{"compound": "InGaBi2", "space_group": "P3m1", "method": "DFT (PBE)", "enthalpy of formation [eV/atom]": 0.04}
{"compound": "zinc-blende gallium nitride", "observed": "GaN (P63mc): formation enthalpy = -130 kJ/mol (a quantity whose measured values have been debated)", "method": "DFT (r2SCAN)", "enthalpy of formation [eV/atom]": -0.61}
{"compound": "Cu2InGaO4", "space_group": "P-3m1, trigonal", "system": "-2% uniaxial strain along [0001]", "method": "DFT-LDA", "theoretical VBM–CBM gap [eV]": 0.60}
{"compound": "La2YLuO6", "space_group": "P21/c, monoclinic", "system": "+1% biaxial strain in the (001) plane", "method": "DFT (PBE)", "longest O–X distance (X = first-shell neighbor) [Å]": 2.555, "out-of-plane strain ε_⊥ for the (001) orientation [%]": -1.000}
{"compound": "SnGe5N8", "space_group": "R-3m, rhombohedral", "system": "+2% uniaxial strain along [1-100], other dimensions held", "method": "DFT (PBEsol)", "remark": "doubtful", "hole conductivity effective mass (directional harmonic mean) [m₀]": 0.807}
{"compound": "VO2 (vanadium dioxide)", "space_group": "P21/c, monoclinic", "observed": "density = 4.654 g/cm³, a = 5.75 Å (monoclinic M1, 300 K, diffraction, on the paper's own axes)", "method": "DFT (PBEsol)", "theoretical density [g/cm³]": 5.099, "average nearest-neighbor distance [Å]": 1.919, "a-axis length [Å]": 4.719, "unit-cell parameter b [Å]": 4.769, "c [Å]": 4.899, "interaxial angle β in the conventional cell [degrees]": 101.5}
{"compound": "BiNbO4", "space_group": "Pnna", "method": "DFT (PBEsol)", "m_e* [m₀]": 0.97}
{"compound": "ScGd", "space_group": "Pm-3m, cubic", "method": "SevenNet-0 (machine-learned potential)", "remark": "not the ground state", "c11 [GPa]": 36.21, "c12 [GPa]": 44.87, "c44 [GPa]": 11.37}
{"compound": "W3MoO12", "space_group": "I4mm", "method": "HSE06@PBE", "theoretical VBM–CBM gap [eV]": 2.00}
{"compound": "TaNbO4", "space_group": "P21/c", "method": "RPBE", "enthalpy of formation [eV/atom]": -2.52}
{"compound": "Pd6GeSi2", "space_group": "P-6", "system": "+3% biaxial strain in the (0001) plane", "method": "DFT (PBE)", "total energy per atom referenced to zero strain [meV atom⁻¹]": 7.904, "average in-plane normal stress (+ tensile, − compressive) [GPa]": 2.770}
{"compound": "Rb2Ca2Cl5Br", "space_group": "Cmmm, orthorhombic", "method": "rev-vdW-DF2", "volume per atom [Å3/atom]": 31.7}
{"compound": "TaNbCo6", "space_group": "P-6m2, hexagonal", "method": "DFT (r2SCAN)", "a-axis length [Å]": 5.119, "c [Å]": 4.115, "theoretical density [g/cm³]": 11.16, "average nearest-neighbor distance [Å]": 2.456}
{"compound": "LaTiO2Se", "space_group": "P4/mmm, tetragonal", "system": "on the lattice of LaTiO2S", "method": "PW91+U", "D(E) averaged from about 0.2 eV below to about 0.2 eV above E_F [states/eV per atom]": 0.354}
{"compound": "MgAgCu", "space_group": "Imma, orthorhombic", "system": "-2% uniaxial strain along [010]", "method": "PET-OMAD-S (machine-learned potential)", "total energy per atom referenced to zero strain [meV atom⁻¹]": 2.168, "uniaxial stress (+ tensile, − compressive) [GPa]": -2.198}
{"compound": "Pb", "space_group": "Fm-3m", "observed": "volume = 30.33 Å³/atom (diffraction)", "method": "EAM (force field)", "volume per atom [Å3/atom]": 30.3}
{"compound": "SnSi3", "space_group": "P-4m2, tetragonal", "system": "+3% biaxial strain in the (001) plane, other dimensions held", "method": "DFT (PBE)", "remark": "without LO-TO splitting", "highest phonon wavenumber at q = 0 (without LO–TO splitting) [cm^-1]": 413}
{"compound": "W3ReS5Se3", "space_group": "P3m1, trigonal", "method": "DFT (r2SCAN)", "D(E) averaged from about 0.4 eV below to about 0.4 eV above E_F [states/eV per atom]": 0.240}
{"compound": "CrF3 (chromium(III) fluoride)", "space_group": "R-3c, rhombohedral", "system": "+3.6% biaxial strain in the (0001) plane", "method": "DFT (PBEsol)", "volume per atom [Å3/atom]": 12.2}
{"compound": "Ba2In2O5", "space_group": "Ima2", "system": "+1% uniaxial strain along [001]", "observed": "Ba2In2O5 (Ima2): a = 16.754, b = 6.105, c = 5.973 Å (diffraction, on the paper's own axes)", "method": "DFT (PBE)", "a-axis length [Å]": 16.77, "unit-cell parameter b [Å]": 6.213, "c [Å]": 6.105, "theoretical density [g/cm³]": 6.100, "average nearest-neighbor distance [Å]": 2.241, "shortest Ba nearest-neighbour distance [Å]": 2.670}
{"compound": "ZrZn3", "space_group": "Pm-3m, cubic", "method": "PET-OMat-S (machine-learned potential)", "bulk elastic modulus [GPa]": 92}
{"compound": "GeSi2O6", "space_group": "C2, monoclinic", "system": "+2% uniaxial strain along [001]", "method": "DFT (PBE)", "a-axis length [Å]": 8.757, "unit-cell parameter b [Å]": 4.987, "c [Å]": 5.684, "theoretical density [g/cm³]": 3.008, "average nearest-neighbor distance [Å]": 1.646, "shortest Ge nearest-neighbour distance [Å]": 1.755}
{"compound": "KLaCrO3", "space_group": "Imm2, orthorhombic", "system": "on the lattice of KYCrO3", "method": "hybrid DFT (HSE06)", "highest spin magnetic moment among all atomic sites [Bohr magnetons]": 2.712}
{"compound": "Mg3As2 (magnesium arsenide)", "space_group": "Pn-3m, cubic", "system": "+0.8% biaxial strain in the (001) plane", "observed": "unstrained Mg3As2 (Pn-3m): volume = 22.70 Å³/atom (diffraction)", "method": "DFT (PBEsol)", "volume per atom [Å3/atom]": 23.6}